First-principles data

At the r²SCAN level, ZnMg5Se5Te (P3, no. 143) shows a calculated smallest direct gap of 2.857 eV.

According to rVV10, C4H5IN2O (P-1, no. 2) (under biaxial strain of -3% in the (010) plane) has a calculated smallest direct gap of 3.304 eV.

According to r2SCAN0, ordered Ga0.875Al0.125S (P3m1, no. 156) has a calculated smallest direct gap of 3.799 eV.

According to HSE, ordered Hf0.75Ti0.25O2 (R-3m, no. 166) (at a pressure of 4 GPa) has a calculated smallest direct gap of 3.722 eV.

According to r²SCAN, Mg2SiGeO6 (P1, no. 1) (+0.75% strain applied along the [001] axis) has a calculated smallest direct gap of 1.217 eV.

According to HSE06+D3(BJ), C2N4O4S3 (C2/c) has a calculated smallest direct gap of 2.640 eV.

At the HISS level, TaSc2N3O (Immm, no. 71) shows a calculated smallest direct gap of 1.707 eV and a hole mass (harmonic mean over directions) of 0.608 m_e.

At the r2SCANh level, CH2Br2 (C2/c, no. 15) shows a calculated smallest direct gap of 5.321 eV.

At the HSE06+D3 level, SnHf2S5Se (P3m1, no. 156) (+3% (0001) biaxial strain, out-of-plane dimension fixed) shows a calculated smallest direct gap of 2.252 eV, a hole mass (harmonic mean over directions) of 0.345 m_e, an energy relative to the unstrained cell of 19.92 meV/atom and a mean in-plane stress, positive in tension of 4.388 GPa.

At the GW (G0W0@HSE06) level, La4Cu4O4SSe3 (P4mm) (+1.6% uniaxial strain along [110]) shows a calculated smallest direct gap of 2.760 eV.

At the HSE level, AlGa6PSb6 (Imm2, no. 44) shows a calculated smallest direct gap of 0.928 eV and a hole mass (harmonic mean over directions) of 0.201 m_e.

According to HSE, tetragonal perovskite strontium hafnate (at a pressure of 3 GPa) has a calculated smallest direct gap of 5.777 eV and a hole mass (harmonic mean over directions) of 2.091 m_e. As measured, SrHfO3 (Pnma) has a band gap of 6.1 eV (film, spectroscopic ellipsometry).

At the HSE level, NbSn2Al3Ca3O14 (P321, no. 150) shows a calculated smallest direct gap of 4.792 eV.

At the HSE level, SbIn3S4Te2 (Cm, no. 8) (uniaxial strain ∥ [001]: +1.6%, transverse dimensions constant) shows a calculated smallest direct gap of 2.352 eV.

According to GGA-PBEsol, SnK2BrI3 (I4mm, no. 107) has a calculated smallest direct gap of 0.780 eV.

At the r²SCAN level, Pb2BiScBa2O9 (Cmmm, no. 65) (in the unit cell of Ba2ScBiTi2O9) shows a calculated smallest direct gap of 2.294 eV.

According to r2SCANh, C14H8Hg2I4S6 (P-1, no. 2) (under biaxial strain of +1.5% in the (001) plane) has a calculated smallest direct gap of 2.739 eV.

According to HSE12, Hg2BeTe2Se (Cm, no. 8) has a calculated smallest direct gap of 0.832 eV.

According to GGA-PBEsol, lanthanum yttrium oxide (LaYO3) (R-3, no. 148) has a calculated smallest direct gap of 4.364 eV.

At the HSE level, BiYSr2O2Te3 (Cm, no. 8) (+2.4% (001) biaxial strain, out-of-plane dimension fixed) shows a calculated smallest direct gap of 2.556 eV, an energy relative to the unstrained cell of 6.812 meV/atom and a mean in-plane stress, positive in tension of 1.606 GPa.

At the HSE level, HfPbSe3 (Amm2, no. 38) shows a calculated smallest direct gap of 1.740 eV.

According to SCAN+rVV10, Ca3Hf2S7 (I4/mmm) has a calculated smallest direct gap of 1.162 eV.

At the r2SCAN0 level, Hf2CaBa3O8 (P-3m1, no. 164) shows a calculated smallest direct gap of 6.312 eV.

At the HSE level, Pb2TiCaO6 (F-43m, no. 216) shows a calculated smallest direct gap of 3.566 eV and a median energy of the optical transitions of 7.476 eV.